PET-OMAD-S (machine-learned potential) run on tantalum molybdenum carbide TaMo₃C₄ (Cmmm) finished: bulk modulus B_0 = 324 GPa
LDA run on Li2Pt (P6/mmm) finished: atomic volume = 13 Å³ per atom [experiment: volume 13.46 Å³/atom (diffraction)]
PBEsol run on Mn3NiN (P4/mmm), +1% uniaxial strain along [110] finished: magnetic moment per atom = 0.9 μB per atom
PET-OMat-S (machine-learned potential) run on CaBi₂Pb intermetallic (P4/mmm) finished: formation energy from the elements = -0.4 eV per atom
r2SCAN+D3(BJ) run on WMoSe2Te2 (P-6m2), -0.75% biaxial strain in the (0001) plane finished: atomic volume = 23 Å³ per atom
PW91 run on SiO2 (P6222) finished: calculated E_g (direct) = 5.884 eV [experiment: SiO2 (P42/mnm): optical gap 8.75 eV (single crystal, 290 K, optical absorption threshold)]
SevenNet-l3i5 (machine-learned potential) run on Zr3Mo3GaSn (R3) finished: bulk modulus B_0 = 151 GPa
PW91 run on silver zinc lead sulfide Ag₂ZnPbS₄ (I4̄2m) (remark: doubtful) finished: DOS within ~0.2 eV of E_F = 0.158 states/eV per atom
PBE run on SnGe2Si (Cm), R3m order with 25% unlike pairs finished: a = 13.87 Å, b-axis length = 4.193 Å, c lattice constant = 7.260 Å, crystal density = 4.665 g cm⁻³, avg. NN distance r_NN = 2.498 Å
PBE run on platinum cobalt silicide PtCoSi₂ (Pmc2₁), +2.4% uniaxial strain along [100], other dimensions held finished: calculated E_gap = 0.0 eV
PBEsol run on Pb1 Si1 Zr2 (Pmn2₁), on the lattice of Zr2SiGe finished: avg. NN distance r_NN = 2.631 Å, average nearest-neighbor distance at the 9-coordinate Pb site = 2.775 Å
PBE run on calcium niobium oxide CaNbO₃ (Pm3̄m), on the lattice of CaTiO3 finished: DOS within ~0.2 eV of E_F = 0.206 states/eV per atom
WC run on zinc-blende aluminum arsenide, +1% biaxial strain in the (001) plane, other dimensions held finished: harmonic average of the effective mass of holes over crystal directions = 0.220 m_0, strain energy per atom = 2.220 meV/atom, mean in-plane normal stress in the tension-positive convention = 1.565 GPa
PBEsol run on ordered Al₁.₅Ga₀.₅O₃ (R3̄), R-3 order with 29% unlike pairs finished: atomic volume = 9 Å³ per atom
r2SCAN run on CoPt2NiSi4 (Pm) finished: formation energy from the elements = -0.6 eV per atom
WC run on HfC (P63/mmc) finished: DOS within ~0.2 eV of E_F = 0.088 states/eV per atom